At the GGA-PBE level, Cd₃Al₂O₆ (R3m) (remark: doubtful) shows a D(E) averaged from about 0.4 eV below to about 0.4 eV above EF of 0.050 states/eV per atom. According to GGA-PBE, B27 titanium monosilicide has a cell length a of 6.536 Å, a unit-cell parameter b of 3.646 Å, a unit-cell edge length c of 5.007 Å, a mass per unit volume of 4.228 g/cc, an average nearest-neighbor distance of 2.487 Å and a minimum first-shell distance around Si of 2.406 Å. When it is measured, a = 6.55, b = 3.64, c = 4.99 Å (published cell of synthetic TiSi, on the paper's own axes) and the density is 4.34 g/cm³ (orthorhombic, printed as specific gravity). At the GGA-PBE level, fct PtFe shows a D(E) averaged from about 0.4 eV below to about 0.4 eV above EF of 1.046 states/eV per atom and a largest local magnetic moment (spin contribution) of 2.875 μB. Experimentally, PtFe (P4/mmm) has an ordered moment of 2.8 μB (for Fe, by neutron diffraction, on a bulk sample). At the SevenNet-0 (machine-learned potential) level, Sr₂TiRuO₆ (I4/m) (remark: without LO-TO splitting) shows a highest-frequency Γ mode without LO–TO splitting of 727 cm⁻¹. According to GGA-PBEsol, RhCo (P3m1) has a D(E) averaged from about 0.2 eV below to about 0.2 eV above EF of 1.257 states/eV per atom, a mean magnitude of the group velocity on the Fermi surface of 3.027 10⁵ m/s, a spin polarization near the Fermi level of -10.09 %, a largest local magnetic moment (spin contribution) of 1.640 μB, a direction-averaged Drude plasma frequency of 5.956 eV and a Drude ħω_p (ab-plane component) of 6.611 eV. According to SCAN, Ge₅Si₃ (Amm2) (at a pressure of 5 GPa) has a mean atomic volume of 20.4 Å³/atom. According to r²SCAN, h-TiAl₂ ((001) biaxial strain, ε = -2.4%) has a mean atomic volume of 15.2 Å³/atom. As measured, unstrained TiAl2 (Cmmm) has a volume of 16.09 Å³/atom (diffraction). According to r²SCAN, SnGe₂Si₃N₈ (Pm) (at a pressure of 10 GPa) has a cell length a of 7.635 Å, a unit-cell parameter b of 3.000 Å, a unit-cell edge length c of 7.790 Å, a mass per unit volume of 4.835 g/cc, an average nearest-neighbor distance of 1.755 Å and a minimum first-shell distance around Si of 1.706 Å. According to r²SCAN, Ca₃Mg₃N₄ (P2/m) has an average electron effective mass of 0.18 mₑ. According to DFT-LDA, K₃Cl₂I (P6̄m2) (at a pressure of 6 GPa) has a harmonic average of the effective mass of holes over crystal directions of 0.730 mₑ. According to GGA-PBEsol, ZnHgSeTe (R3m) (remark: without LO-TO splitting) has a highest-frequency Γ mode without LO–TO splitting of 175 cm⁻¹. At the PBE+U level, NaTi₆Mn₂O₁₃ (R3̄) shows a mean atomic volume of 11.8 Å³/atom. At the WC level, lutetium tantalate (LuTaO₄) (P4̄m2) (at a pressure of 20 GPa) shows a calculated smallest direct gap of 2.370 eV. According to HSE, NbSe2F (Amm2) has a calculated Eg of 0.18 eV. According to PBE0@PBE, Sn₃S₅Se (P3m1) has a calculated smallest direct gap of 2.627 eV. According to HSE, MgAl₂S₂Se₂ (R3̄m) ((0001) biaxial strain, ε = -2.4%) has a calculated smallest direct gap of 3.654 eV. According to GGA-PBE, AlBN₂ (P4̄m2) ((110) biaxial strain, ε = +1%) has an average electron effective mass of 0.43 mₑ. According to GGA-PBEsol, CuAu-ordered InGaP2 (P-4m2) has a lowest zone-center optical phonon frequency (negative if imaginary) of 78.55 cm⁻¹. At the DFT-LDA level, InNbS₄ (R3̄m) (at a pressure of 10 GPa) shows a mean atomic volume of 17.7 Å³/atom. According to GGA-PBEsol, ZrSnSe₄ (I4̄) (remark: doubtful) has a harmonic average of the effective mass of holes over crystal directions of 0.640 mₑ. At the MACE-MPA-0+D3(BJ) (machine-learned potential) level, SnSiO₄ (C2) ((010) biaxial strain, ε = +1.2%) shows a mean atomic volume of 18.2 Å³/atom. At the PBEsol0 level, Cd₄S₃Se (Pmm2) ((001) biaxial strain, ε = +1.6%) shows a calculated Eg of 2.16 eV. At the GLLB-SC level, Y₂PF₃ (Cmmm) (at a pressure of 6 GPa) shows a calculated Eg of 2.65 eV. At the MACE-MPA-0+D3(BJ) (machine-learned potential) level, Hf₄SSe₇ (Cm) ((100) biaxial strain, ε = +2.4%) shows a mean atomic volume of 24.5 Å³/atom. At the r²SCAN level, ZrGeSi (F222) shows a mass per unit volume of 6.132 g/cc, an average nearest-neighbor distance of 2.693 Å, a cell length a of 5.183 Å, a unit-cell parameter b of 8.843 Å, a unit-cell edge length c of 9.073 Å and an average Zr-site bond length (10 nearest neighbors) of 2.879 Å. At the HSE level, a 2D sheet of tungsten diselenide (WSe₂) shows a calculated smallest direct gap of 2.180 eV. According to AM05, Lu₂CoRu₅B₄ (Cmmm) ((010) biaxial strain, ε = -1%) has a D(E) averaged from about 0.4 eV below to about 0.4 eV above EF of 0.635 states/eV per atom, an energy difference ΔE with respect to the unstrained lattice of 2.879 meV per atom and a half-trace of the in-plane stress tensor (compression negative) of -4.013 GPa. According to GGA-PBE, SiPbN₂F₂ (Cmmm) (at a pressure of 5 GPa) has a mean atomic volume of 12.6 Å³/atom. According to GFN1-xTB (tight binding), SnGe6Si3 (Cm) (-1.2% uniaxial strain along [100]) (remark: doubtful: the gap is so narrow that the bands may be crossed or inverted) has a calculated smallest direct gap of 0.493 eV. According to rev-vdW-DF2, Sr2H2ClBr (P4mm) has an E_f of -1.66 eV atom⁻¹. According to DFT-LDA, a 2D sheet of ZrPtS₄ has an electron affinity (EA) of 5.44 eV. According to GGA-PBE, SnSi₇ (R3) has a mean atomic volume of 19.9 Å³/atom.